Computed values

* 2H-WSe2, -0.5% biaxial strain in the (0001) plane: PBE+D3(BJ) (remark: without LO-TO splitting) highest phonon wavenumber at q = 0 (without LO–TO splitting) 307 cm⁻¹ [experiment: unstrained WSe2 (P63/mmc): highest zone-centre phonon = 310 cm⁻¹ (resonant Raman scattering)]
* HfZr in R-3m: SevenNet-l3i5 (machine-learned potential) (remark: without LO-TO splitting) highest phonon wavenumber at q = 0 (without LO–TO splitting) 89 cm⁻¹
* LaCuOS in #129: PET-OMAD-S+D3(BJ) (machine-learned potential) (remark: doubtful: it relaxed to a cell whose proportions differ from the given one's by over 8%; without LO-TO splitting) highest phonon wavenumber at q = 0 (without LO–TO splitting) 408 cm⁻¹
* RbPb2PBr2 in #187, -1% biaxial strain in the (0001) plane: r2SCAN (remark: without LO-TO splitting) highest phonon wavenumber at q = 0 (without LO–TO splitting) 225 cm⁻¹
* AsTe in #225, +0.5% biaxial strain in the (001) plane: rev-vdW-DF2 (remark: without LO-TO splitting) highest phonon wavenumber at q = 0 (without LO–TO splitting) 132 cm⁻¹
* Cd2ZnTe3 in #44, +1.5% uniaxial strain along [001], other dimensions held: bond-order (force field) (remark: without LO-TO splitting) highest phonon wavenumber at q = 0 (without LO–TO splitting) 228 cm⁻¹
* OsPt2Ni in #123: PBEsol (remark: without LO-TO splitting) highest phonon wavenumber at q = 0 (without LO–TO splitting) 216 cm⁻¹
* CuAu-I-type GaSb0.5As0.5: r2SCAN (remark: without LO-TO splitting) highest phonon wavenumber at q = 0 (without LO–TO splitting) 245 cm⁻¹
* fluorite-type SnO2 in #225: PBEsol (remark: without LO-TO splitting) highest phonon wavenumber at q = 0 (without LO–TO splitting) 522 cm⁻¹ [experiment: SnO2 (rutile (cassiterite), P42/mnm): highest zone-centre phonon = 773 cm⁻¹ (Raman)]
* RhAl2 in #123: PBE (remark: without LO-TO splitting) highest phonon wavenumber at q = 0 (without LO–TO splitting) 357 cm⁻¹
* Ba2TiPbO6 in P4/mmm: PBEsol (remark: without LO-TO splitting) highest phonon wavenumber at q = 0 (without LO–TO splitting) 696 cm⁻¹
* rock-salt RbF: r2SCAN (remark: without LO-TO splitting) highest phonon wavenumber at q = 0 (without LO–TO splitting) 160 cm⁻¹ [experiment: highest zone-centre phonon = 156 cm⁻¹ (far-infrared reflection)]
* Co2PtNi9 in #123: MACE-MPA-0 (machine-learned potential) (remark: without LO-TO splitting) highest phonon wavenumber at q = 0 (without LO–TO splitting) 257 cm⁻¹
* D022 TiAl3 in I4/mmm: PET-OMAD-S (machine-learned potential) (remark: without LO-TO splitting) highest phonon wavenumber at q = 0 (without LO–TO splitting) 334 cm⁻¹
* TiPdAgGa in F-43m: PET-MAD-S 1.6 (machine-learned potential) (remark: without LO-TO splitting) highest phonon wavenumber at q = 0 (without LO–TO splitting) 225 cm⁻¹
* anti-CdI2-type Ti2O in P-3m1, -1.5% biaxial strain in the (0001) plane: PET-OMAD-S (machine-learned potential) (remark: without LO-TO splitting) highest phonon wavenumber at q = 0 (without LO–TO splitting) 527 cm⁻¹
* NbC in P-6m2: PBE (remark: without LO-TO splitting) highest phonon wavenumber at q = 0 (without LO–TO splitting) 480 cm⁻¹ [experiment: NbC (Fm-3m): zone-centre TO phonon = 17 THz (zone-centre optical mode, TO and LO not distinguished)]
* CoCu in #65: EAM (force field) (remark: without LO-TO splitting) highest phonon wavenumber at q = 0 (without LO–TO splitting) 301 cm⁻¹
* hcp Cu in P63/mmc: revPBE (remark: without LO-TO splitting) highest phonon wavenumber at q = 0 (without LO–TO splitting) 251 cm⁻¹
* NiAs-type NiTe in #194, +1% biaxial strain in the (0001) plane, other dimensions held: PW91 (remark: without LO-TO splitting) highest phonon wavenumber at q = 0 (without LO–TO splitting) 167 cm⁻¹
* ordered Cd0.5Zn0.5Te in #156, -0.75% biaxial strain in the (0001) plane: CHGNet 0.3.0 (machine-learned potential) (remark: without LO-TO splitting) highest phonon wavenumber at q = 0 (without LO–TO splitting) 131 cm⁻¹
* Li2TiMoO6 in #148: LDA (remark: without LO-TO splitting) highest phonon wavenumber at q = 0 (without LO–TO splitting) 886 cm⁻¹
* BaPbHf2O6 in #38: LDA (remark: without LO-TO splitting) highest phonon wavenumber at q = 0 (without LO–TO splitting) 770 cm⁻¹
* PbTiO2Se in #123: SevenNet-0 (machine-learned potential) (remark: without LO-TO splitting) highest phonon wavenumber at q = 0 (without LO–TO splitting) 334 cm⁻¹